First-principles data

In the lab, unstrained MnGa2Se4 (I-4) shows a volume of 24.76 Å³/atom (diffraction). Calculations on defect chalcopyrite manganese gallium selenide ((001) biaxial strain, ε = -2.4%) with PET-OMat-S (machine-learned potential) yield a volume per atom of 25.2 Å3/atom.
With PBEsol, we obtain for Al₂Te₄Se (space group I4/m) a volume per atom of 29.1 Å3/atom.
With PBEsol, we obtain for V₂CIn (space group P6₃/mmc) a volume per atom of 13.0 Å3/atom.
Calculations on InGa3P3As (space group Cm) with LDA yield a volume per atom of 21.7 Å3/atom.
Calculations on Zr3CuGa5 (space group P-62m) with r2SCAN yield a volume per atom of 17.1 Å3/atom.
With r²SCAN+D3(BJ)-ATM+SOC, we obtain for Sn₂MoZrS₈ (space group C2/m) a volume per atom of 22.8 Å3/atom.
With r2SCAN, we obtain for PtTa₂ (space group P4/nmm) a volume per atom of 17.1 Å3/atom.
With PBEsol, we obtain for ordered BaMgSi₀.₅Ge₀.₅ (space group Pmc2₁) a volume per atom of 27.0 Å3/atom.
Calculations on BiCuCaTe₃ (space group P2₁/m) with PBEsol yield a volume per atom of 29.2 Å3/atom.
With PBEsol, we obtain for Fr₃HBrCl (space group C2/m) a volume per atom of 41.9 Å3/atom.
Calculations on NiTiGe (space group P4/nmm) with PET-OMat-S (machine-learned potential) yield a volume per atom of 14.2 Å3/atom.
With rev-vdW-DF2, we obtain for MgSrBa (space group F-43m) a volume per atom of 51.0 Å3/atom.
Calculations on LaRh (space group P21/m) with MACE-MPA-0 (machine-learned potential) yield a volume per atom of 24.0 Å3/atom.
With HSE06, we obtain for NiMoAl₂ (space group Cmmm) a volume per atom of 13.3 Å3/atom.
Calculations on BaSiTe₃ (space group P-1) with MACE-MPA-0 (machine-learned potential) yield a volume per atom of 37.5 Å3/atom.
With MACE-MPA-0+D3(BJ) (machine-learned potential), we obtain for AlLuIn₂Se₄S₂ (space group P1) a volume per atom of 23.0 Å3/atom.
Calculations on YCsS₂ (space group R3m) with LDA yield a volume per atom of 27.2 Å3/atom.
Calculations on AlCu₂Nb (space group P6₃/mmc) with PBEsol yield a volume per atom of 14.0 Å3/atom.
Calculations on CaPdAgZn (space group R3m) with PET-MAD-S 1.6 (machine-learned potential) yield a volume per atom of 20.7 Å3/atom.
Experimentally, FeV (Pm-3m) has a volume of 12.32 Å³/atom (diffraction). With PET-OMat-S (machine-learned potential), we obtain for FeV (space group Pm-3m) a volume per atom of 11.9 Å3/atom.
Calculations on Si₇C (space group Pm) with MACE-MPA-0 (machine-learned potential) yield a volume per atom of 17.7 Å3/atom.
Measurements on AgAlS2 (P3m1) find a volume of 18.14 Å³/atom (diffraction). With r²SCANh, we obtain for silver aluminum sulfide (space group P-4m2) a volume per atom of 21.1 Å3/atom.
With rVV10, we obtain for Zn2SeTe (space group R3m) a volume per atom of 30.3 Å3/atom.
Calculations on ZnAu₂GeS₄ (space group I-42m) with r2SCAN yield a volume per atom of 21.2 Å3/atom.